Simulation summary

RbZnSb [P-6m2, hexagonal]
functional: r2SCAN+rVV10
shear modulus μ: 20 GPa
modulus of elasticity: 49 GPa

sodium trivanadate [P2_1/m, monoclinic]
functional: r2SCAN+rVV10
net spin moment: 0.00 Bohr magnetons per atom

V2SiSe5 [P-1, triclinic]
functional: r2SCAN+rVV10
atomic volume: 23.0 Å3/atom

MnCo2Si2 [R-3m, rhombohedral], non-spin-polarized
functional: r²SCAN
crystal density: 7.24 g/cc
cohesive energy: 4.52 eV/atom
DOS at the Fermi level: 0.925 per eV per atom

Ni2SiO5 [C2, monoclinic]
functional: r2SCAN+U
formation energy per atom: -1.78 eV/atom

ilmenite sodium antimonate [R-3, rhombohedral]
functional: r²SCAN
shear modulus μ: 42 GPa
modulus of elasticity: 108 GPa

Cu3InO6 [Cm, monoclinic]
functional: r²SCAN
atomic volume: 11.7 Å3/atom

NbMn6Al6Si8 [I4mm, tetragonal]
functional: r²SCAN
formation energy per atom: -0.27 eV/atom

RuSnSi2As5 [Cmce, orthorhombic]
functional: r2SCAN+rVV10
formation energy per atom: -0.15 eV/atom

SrSc3As3 [C2/m]
functional: PET-OMat, harmonic, on a structure that the potential relaxed and DFT didn't
lowest Γ-point optical phonon frequency from a machine-learned potential (negative if imaginary): -41 cm-1
MLIP highest zone-center phonon frequency without the non-analytical correction: 287 cm-1
lowest phonon frequency at cell-doubling wavevectors from a machine-learning potential (negative if imaginary): -47 cm-1
imaginary soft-mode frequency from an ML potential (most negative value, 0 if none): -47 cm-1
upper limit of the phonon spectrum predicted by an ML potential: 291 cm-1

CuAu-ordered copper aluminum disulfide, non-spin-polarized
functional: r2SCAN+rVV10
atomic volume: 18.1 Å3/atom
measured: CuAlS2 (I-42d): volume = 18.57 Å³/atom (diffraction)

HoTi2Al [Cmcm, orthorhombic]
functional: r²SCAN
crystal density: 5.69 g/cc
E_compound − E_competing phases: 94 meV per atom
DOS at the Fermi level: 0.82 per eV per atom